Calculated properties

Q: What does DFT-LDA give for VTa2O6 in P4_2/mnm (remark: not the ground state)?
A: The largest local spin magnetic moment μ_spin is 2.232 Bohr magnetons.

Q: What does r²SCAN give for NiIr5 in Amm2 (at 8 GPa)?
A: The largest Ir–ligand distance in the first coordination shell is 2.760 angstrom and the relative volume change is -2.157 %.

Task: estimate the HSE result for GeGa4STe6 in P-3m1 (on the lattice of GeIn4STe6).
Answer: calculated energy gap 0.00 eV

Task: estimate the WC result for ordered Mg0.5Zn0.5O in C2/m.
Answer: calculated energy gap 2.20 eV
As measured, Mg0.5Zn0.5O (alloy, P63mc) has a band gap of 4.5 eV (film).